Computed values

With r2SCAN+D3(BJ), we obtain for C32H22O2 in P21/c (at 2 GPa) a volume of 8.3 Å^3/atom. In experiments on C32H22O2 (P21/c) at ambient pressure, the volume is 9.72 Å³/atom (93 K, diffraction). With HSE06+D3, we obtain for CuCN in P6mm, #183 a directionally averaged hole effective mass (harmonic mean) of 2.017 m₀ and a 50th-percentile optical transition energy of 7.713 eV. With r2SCAN+rVV10, we obtain for GaBNSb in P3m1, #156 an a of 3.259 Å, a c lattice constant of 20.08 Å, a theoretical density of 5.836 g cm⁻³, an average nearest-neighbor distance of 1.993 Å, a minimum first-shell coordination distance d_min of Ga of 1.906 Å and a longest Ga–X distance (X = first-shell neighbor) of 3.700 Å. With HSE06, we obtain for YAgSn2S4 in P2/m, #10 a calculated bandgap energy of 1.15 eV. With r2SCAN, we obtain for YbPt5 in P6/mmm, #191 (+2.4% strain along the [0001] axis, no transverse cell relaxation) (remark: doubtful: two programs disagree under PBEsol) a near-Fermi-level density of states (DOS, window half-width ≈ 0.2 eV) of 0.600 states/eV per atom and a strain energy of 12.17 meV per atom. Calculations on Cs2NiF4 in I4/mmm, #139 with r2SCAN+rVV10 yield a calculated bandgap energy of 3.15 eV. With BEEF-vdW, we obtain for YZn3Al2 in Cmmm a volume of 18.0 Å^3/atom. Calculations on AuAgSi4P4 in P2/c, #13 with optPBE-vdW (remark: doubtful: it includes the strain energy of another functional's geometry) yield a formation enthalpy of 0.20 eV per atom. With SG4, we obtain for Na6AsPS8 in Pm (-1% uniaxial strain along [001]) a calculated min. direct gap of 2.258 eV. With PET-OMat-S+D3(BJ) (machine-learned potential), we obtain for Hf2SnSe6 in P-31m, #162 an incompressibility of 38 GPa. Calculations on CuZn7 in R-3m, #166 with MS1 yield a near-Fermi-level density of states (DOS, window half-width ≈ 0.2 eV) of 0.294 states/eV per atom. Calculations on Ti2Mn2Ir2AlGe in P-4m2, #115 with PBEsol yield a volume of 13.1 Å^3/atom. With r2SCAN, we obtain for ordered Sn0.125Si0.875C in R3m, #160 (-1% (0001) biaxial strain) a directionally averaged hole effective mass (harmonic mean) of 0.601 m₀, a strain energy of 4.021 meV per atom and an average in-plane stress (tensile positive) of -5.845 GPa. With LDA, we obtain for TiSn2PtTe8 in Cm a calculated bandgap energy of 0.00 eV. Calculations on Ca4Ag3Ge in R-3m, #166 (-1.6% uniaxial deformation along [11-20]) with r2SCAN yield a volume of 24.4 Å^3/atom. Calculations on HfMn2Zn3 in P4/mmm, #123 (constrained to the HfTi2Zn3 lattice) with HSE06 yield a calculated bandgap energy of 0.00 eV.